Simulation summary

Compound; Symmetry; Case; Functional; Remark; Result; expt.
CoNiSi2; P21; (100) surface, 13.2 Å film; GGA-PBEsol; -; "mean nearest-neighbour distance 2.261 Å; film thickness measured between the outermost atomic centers 12.37 Å; minimum interatomic distance 2.188 Å"; -
La2AgCuSi2; P-6m2; (11-20) surface, 4.2 Å film; RPBE; doubtful: it includes the strain energy of another functional's geometry; E_surf 1.0 J/m2; -
trigonal HfWC (11-20) surface; P3m1, #156; 7.7 Å thick film; GGA-PBE; doubtful: it includes the strain energy of another functional's geometry; E_surf 2.9 J/m2; -
rutile magnesium fluoride; -; -; GGA-PBE; -; "lattice parameter a 4.684 Å; cell length c 3.084 Å; theoretical density 3.057 g cm⁻³; mean nearest-neighbour distance 2.010 Å; minimum interatomic distance 2.010 Å"; a = 4.62, c = 3.05 Å (rutile), density 3.15 g/cm³ (sellaite, 298 K)
ScVAs2Br2; Pm; sheet, 1 layer; PET-OMat-S (machine-learned potential); doubtful: it includes the strain energy of another functional's geometry; enthalpy of formation -0.7 eV atom⁻¹; -
Fe2AsCl; P4mm; -; DFT-LDA; doubtful: it includes the strain energy of another functional's geometry; enthalpy of formation -0.1 eV atom⁻¹; -
cubic Ni2AuSn (110) surface; Fm-3m, #225; 4.3 Å thick film; GGA-PBEsol; doubtful; average DOS within approximately ±0.2 eV of the Fermi level 0.635 states/eV per atom; -
aluminum nitride (AlN); -; freestanding sheet; DFT-LDA; -; "lattice parameter a 3.098 Å; thickness t measured between outermost atomic centres 0.000 Å"; -
monoclinic HfZr7N8; C2/m, #12; neutral zirconium vacancy (site 3 of 4), 32-site supercell; r²SCAN; -; average DOS within approximately ±0.4 eV of the Fermi level 0.267 states/eV per atom; -
3R-tantalum carbosulfide; R-3m, #166; freestanding sheet, 2 layers thick; PBE+D3(BJ); -; "mean nearest-neighbour distance 2.328 Å; thickness t measured between outermost atomic centres 14.01 Å; average interlayer distance d 8.388 Å"; -
Ga3NAs2; Imm2; (100) surface, 7.5 Å film; PW91; -; electron affinity 3.8 eV; -
trigonal Co2NiSi6 (11-20) surface; P-3m1, #164; 5.7 Å thick film; GGA-PBEsol; -; "mean nearest-neighbour distance 2.288 Å; film thickness measured between the outermost atomic centers 3.845 Å; minimum interatomic distance 2.272 Å"; -
HfVSi4; Amm2; (010) surface, 8.9 Å film; vdW-DF-C09; -; average DOS within approximately ±0.2 eV of the Fermi level 0.508 states/eV per atom; -
monoclinic KO3Cl; P21/m; (010) surface, 16.8 Å film; HSE06@PBE; -; calculated bandgap energy 6.9 eV; bulk KO3Cl (P21/m): band gap 8.0 eV (reflection and photoemission yield spectra)
orthorhombic InAl3AsPSb2; Pmm2, #25; -; GGA-PBE; -; "calculated Vickers hardness (empirical relation) 4.745 GPa; polycrystalline P-wave velocity 4.853 km s⁻¹; polycrystalline transverse sound velocity 2.756 km s⁻¹; Debye temperature Θ_D from the average sound velocity 302.8 K"; -
tetragonal Ta8CoNi3; P422, #89; -; GGA-PBE; -; enthalpy of formation -0.2 eV atom⁻¹; -
nickel (Ni); -; (0001)-oriented film, ~12 Å thick, outermost Ni replaced by Au; GGA-PBEsol; -; "average DOS within approximately ±0.2 eV of the Fermi level 1.450 states/eV per atom; spin polarization ratio near the Fermi energy -77.72 %; largest single-site spin moment (m_max) 0.639 μ_B"; -
KAgIn2Se4; I-4; -; MACE-MPA-0 (machine-learned potential); -; ω_max(Γ) of the simulation cell 199.1 1/cm; -
gallium nitride (GaN); -; carbon replacing nitrogen, on 1 of 18 sublattice sites; PBE+D3(BJ); doubtful: the moment doesn't fit the electron count, so bands are partly filled on this k-mesh; "calculated largest spacing between adjacent energy levels near the Fermi level 1.486 eV; calculated E_gap (HOMO-LUMO) 0.000 eV"; undoped GaN (P63mc): band gap 3.4 eV (bulk)
WC-type niobium nitride (11-20) surface; -; 14.6 Å thick film; DFT-LDA; -; average DOS within approximately ±0.2 eV of the Fermi level 0.353 states/eV per atom; -
orthorhombic zinc silicon nitride; -; -; GGA-PBEsol; -; calculated lowest direct band-gap energy E_dir 3.610 eV; -
cadmium gallate spinel; -; neutral gallium vacancy, 28-atom host supercell, chemical potentials taken from the elemental phases; MACE-MPA-0 (machine-learned potential); -; formation enthalpy 8.7 eV; -
MnBi2Te4; R-3m; neutral Mn vacancy, under +3% of biaxial strain in the (0001) plane, 28-atom cell, from the pure elements; rev-vdW-DF2; -; formation enthalpy 0.2 eV; -
hexagonal MgGa3; P6_3/mmc, #194; -; BLYP; doubtful; average DOS within approximately ±0.4 eV of the Fermi level 0.428 states/eV per atom; -
silicon (Si); -; aluminum on a lattice site, on 1 of 54 sublattice sites; WC; doubtful; "total spin moment m_s of the cell 0.002 μ_B; largest single-site spin moment (m_max) 0.000 μ_B"; -
zinc-blende InSb; F-43m; (110) surface, 9.1 Å film; DFT-LDA; -; ionization energy 4.7 eV; ionisation energy 4.77 eV (single crystal, (110) face, 300 K, p-type, 5e14 cm-3, photoelectric emission)
rhombohedral bismuth selenide; R-3m, #166; -; PET-OMat-S+D3(BJ) (machine-learned potential); -; enthalpy of formation -0.4 eV atom⁻¹; formation enthalpy -140.2 kJ/mol (298 K)
trigonal InGaN2; P3m1, #156; at a (0001) biaxial strain of +2.4%, indices referred to the ordered structure's axes; HSEsol; -; "calculated largest spacing between adjacent energy levels near the Fermi level 1.264 eV; calculated E_gap (HOMO-LUMO) 1.264 eV"; In0.5Ga0.5N (alloy, wurtzite, P63mc): band gap 1.75 eV (film, 295 K, optical absorption)
hexagonal NiMoP2; P6_3/mmc, #194; neutral nickel interstitial, 32-atom host supercell, chemical potentials taken from the elemental phases; GGA-PBEsol; -; formation enthalpy 1.0 eV; -
NiAl4; R-3m; (10-11) surface, 9.8 Å film; GGA-PBE; -; "mean nearest-neighbour distance 2.511 Å; film thickness measured between the outermost atomic centers 8.754 Å; minimum interatomic distance 2.379 Å"; -
rhombohedral CuCdHfSnO6; R3, #146; -; GGA-PBEsol; -; enthalpy of formation -1.8 eV atom⁻¹; -
InGa3Te2Se2; P3m1; neutral Ga-on-In antisite, 32-atom cell, from the pure elements; RPBE+D3; doubtful: it includes the strain energy of another functional's geometry; formation enthalpy -0.3 eV; -